Calculated properties

Calculations on Sr2Se3 (I41md) (at 3 GPa) with DFT-HSE06 yield a cell volume per atom of 26.5 A^3/atom.
Calculations on Li2CdSnTe4 (I-42m) with DFT-PBEsol yield a cell volume per atom of 31.9 A^3/atom.
Calculations on InPdAuLa (R3m) with DFT-PBEsol yield a cell volume per atom of 22.3 A^3/atom.
With rVV10, we obtain for ordered HfS₁.₅Se₀.₅ (Pm) (-2.25% (100) biaxial strain) a cell volume per atom of 22.8 A^3/atom.
With DFT-PBEsol, we obtain for B3 beryllium sulfide (pressure: 3 GPa) a cell volume per atom of 13.7 A^3/atom.
With rev-vdW-DF2, we obtain for S (sulfur) (Cmme) a cell volume per atom of 24.0 A^3/atom. Measurements on S (Fddd) find a volume of 25.76 Å³/atom (298 K, diffraction).
Calculations on ordered Sn₀.₁₂₅Si₀.₈₇₅ (P3m1) with DFT-PBEsol yield a cell volume per atom of 21.5 A^3/atom.
With HSEsol, we obtain for ordered Cd₀.₄Hg₀.₄Zn₀.₂Te (R3m) a cell volume per atom of 32.7 A^3/atom.
Calculations on B1 beryllium telluride with DFT-PBEsol yield a cell volume per atom of 18.7 A^3/atom.
With PET-OMat-S (machine-learned potential), we obtain for ordered RuGe₀.₂₅Si₀.₇₅ (R3) (pressure: 8 GPa) a cell volume per atom of 13.1 A^3/atom.
With DFT-r2SCAN, we obtain for Zn₆SSe₄Te (P3m1) a cell volume per atom of 23.2 A^3/atom.
Calculations on BSiPN₄ (R3) (+3% (101̄0) biaxial strain) with PBEsol+D3 yield a cell volume per atom of 12.5 A^3/atom.